chalcopyrite copper indium diselenide / r2SCAN+rVV10 / volume per atom: 24 A^3/atom; vs observed: volume = 24.24 Å³/atom (diffraction)
Fe4S3 (R3c) / r2SCAN+rVV10 / volume per atom: 17 A^3/atom
AcCoO3 (Pm-3m, No. 221) / DFT-r2SCAN / volume per atom: 12 A^3/atom
CdZnSi2As4 (I-4, No. 82) / DFT-HSE06 / volume per atom: 23 A^3/atom
Fe2SnGe (P-3m1, No. 164) / DFT-r2SCAN / volume per atom: 20 A^3/atom
Ti2SnO6 (P21/c, No. 14) / r2SCAN+rVV10 / volume per atom: 11 A^3/atom
CuHfO3 (P-1, No. 2) / DFT-r2SCAN / volume per atom: 13 A^3/atom
Nb10V14GaSn7H2 (Pmmm, No. 47) / DFT-r2SCAN / volume per atom: 16 A^3/atom
GaTaO2 (P-6m2, No. 187) / DFT-r2SCAN / volume per atom: 12 A^3/atom
MnGeTeO6 (P42nm) / r2SCAN+U+rVV10 / volume per atom: 11 A^3/atom
Ga5RuO4 (P-1) / DFT-r2SCAN / volume per atom: 12 A^3/atom
Ru2InSb5 (Cc, No. 9) / r2SCAN+rVV10 / volume per atom: 23 A^3/atom